First-principles data

We ran GFN1-xTB (tight binding) on 2H-SiGe (-1% uniaxial strain along [1-100]) and found that its frequency of the lowest Γ-point optical mode (negative values denote imaginary frequencies) is 61.74 1/cm.
When NaCuTe (P4/nmm) is calculated with PBE, the unit cell dimension a is 4.409 angstrom, the c lattice constant is 7.149 angstrom, the density is 5.117 g/cc and the mean distance to the closest neighbouring atom is 2.878 angstrom. Measurements on it find a = 4.38, c = 7.11 Å (diffraction).
When orthorhombic InAlPAs (Pmm2) (at 1.5 GPa) is calculated with PBE, the volume is 24 A^3/atom.
We ran PBE+U on BiInCr2O6 (R3) and found that its volume is 12 A^3/atom.
When 15R-ZnS (R3m) (+4.5% shear strain between [11-20] and [1-100]) is calculated with mBJ, the mh* (harmonic average over directions) is 0.654 m₀. Measurements on unstrained ZnS (wurtzite, P63mc) find a hole mass of 0.6 m_e.
We ran PET-OMat-S (machine-learned potential) on orthorhombic CaPtGa (Pnma) (+2% uniaxial strain along [100], other dimensions held) and found that its energy difference ΔE with respect to the unstrained lattice is 2.723 meV per atom and its uniaxial normal stress (compression negative) is 2.058 GPa.
When monoclinic PtNi₃SiGe₃ (Pm) (-0.8% biaxial strain in the (001) plane) is calculated with PET-OMat-S (machine-learned potential), the energy difference ΔE with respect to the unstrained lattice is 1.113 meV per atom and the half-trace of the in-plane stress tensor (compression negative) is -1.565 GPa.
We ran PBEsol on rock-salt HfN (Fm-3m) (+2.4% biaxial strain in the (001) plane, other dimensions held) and found that its density of states within about 0.2 eV of the Fermi energy is 0.311 states/eV per atom, its mean Fermi velocity ⟨vF⟩ is 10.56 10⁵ m/s, its energy difference ΔE with respect to the unstrained lattice is 27.63 meV per atom and its half-trace of the in-plane stress tensor (compression negative) is 15.50 GPa.
When sulvanite-type Cu₃TaS₄ (P4̄3m) is calculated with PBEsol, the formation enthalpy is -0.6 eV per atom.
When a sheet of GeSe is calculated with LDA, the E_vac − E_CBM is 3.6 eV.
We ran PBE on hexagonal Zr₁₀Al₃Sb₃ (P6̄2m) (-1.2% biaxial strain in the (0001) plane) and found that its out-of-plane strain ε⊥ for the (0001) orientation is 0.578 %.
When rhombohedral RbLi₆BiO₆ (R3̄m) (on the lattice of KLi6BiO6) is calculated with revPBE+D3(BJ), the theoretical minimum direct band gap is 1.686 eV.